We ran r2SCAN on Fe5 Ge1 (#164) and found that its minimum swap energy ΔE_swap over pairs of unlike atoms is 0.00 eV.

When ZrTe3 (P21/m) is calculated with optB86b-vdW, the E_form is -0.72 eV/atom.

We ran PBEsol on D019 Ni3Sn and found that its magnetic moment per atom is 0.00 Bohr magnetons per atom.

When Ca3Y2Si3O12 (Ia-3d) is calculated with HSE06, the theoretical E_gap is 5.67 eV.

When a neutral O vacancy in MgGa2O4 (P4122) is calculated with HSE06, the ΔM_tot per vacancy is 0.00 Bohr magnetons.

We ran r2SCAN on Sc4CoRu3 (I4/mmm) and found that its E_form is -0.50 eV/atom.

When Mn4 Nd1 Si2 (#65) is calculated with r2SCAN, the volume is 17.2 Å³ per atom.

We ran r²SCAN+D4 on Sb4S3 (R-3m) and found that its rigidity modulus is 18 GPa and its elastic modulus is 45 GPa.

We ran PBEsol on B4 Nb2 Ti1 (1 1 2) (#71) and found that its work function φ is 4.32 eV.

We ran r²SCAN+rVV10 on Pd5 Se8 (1 1 1) (#216) and found that its specific surface energy is 0.58 J/m².

When Mg1 P1 Sb1 Si1 (#24) is calculated with r²SCANh, the theoretical E_gap is 1.50 eV.

We ran r²SCAN+U on Co1 O6 Si2 Zn1 (#15) and found that its E_form is -2.47 eV/atom.

We ran r2SCAN on Al1 Cu1 S1 Te1 (#9) and found that its volume is 22.5 Å³ per atom.

We ran r2SCAN on Ga1 Nb1 Ti2 (1 1 0) (#63) and found that its E_ads(H) from r2SCAN is -1.15 eV, its OH adsorption energy using the regularized-restored SCAN (r²SCAN) functional is -2.175 eV and its r2SCAN adsorption energy of H relative to that of OH is 1.02 eV.

When Ga8 N3 S1 Ti12 (#155) (NSP calculation) is calculated with r2SCAN, the theoretical E_gap is 0.00 eV.

We ran r²SCAN+rVV10 on zinc telluride (ZnTe) (#186) and found that its E_form is -0.53 eV/atom. Experimentally, ZnTe (F-43m) has a formation enthalpy of -119.2 kJ/mol (experimental value from handbooks).

We ran r²SCANh on Cd1 N16 Ti8 Zn7 (#1) and found that its theoretical band gap with SOC is 3.37 eV, its ρ_calc is 5.03 g/cm^3 and its decomposition energy (negative if stable) is 21 meV/atom.

We ran r2SCAN on the (10-10) surface of KSnAs (P63mc) and found that its specific surface energy is 0.46 J/m².

We ran r2SCAN on N36 Ta1 W17 Zn18 (#187) and found that its bulk elastic modulus is 286 GPa.

When Li2 S4 Si1 Sn1 (#121) is calculated with PBEsol, the ρ_calc is 3.11 g/cm^3 and the decomposition energy (negative if stable) is 7 meV/atom.

We ran an optimally tuned hybrid (PBE-based) on O8 Sn1 Ti3 (#71) and found that its tuned short-range exact-exchange admixture is 19.9 % and its spread of the Wannier function used for tuning is 1.17 Å².

When Lu1 O3 Sm1 (0 0 1) (#62) is calculated with r2SCAN, the specific surface energy is 1.36 J/m².

When the (22-1) surface of LaMoO4 (P21/c) is calculated with r2SCAN, the specific surface energy is 0.68 J/m².

We ran r²SCAN+rVV10 on Ca1 Hg1 Pb1 (#186) and found that its elongation of the equilibrium crystal shape is 1, its ECS flatness is 1.1, its weighted surface energy γ̄ (Wulff shape) is 0.74 J/m², its formation energy E_f of 5 nm NPs is -0.371 eV/atom and its particle sphericity from the Wulff construction is 0.95.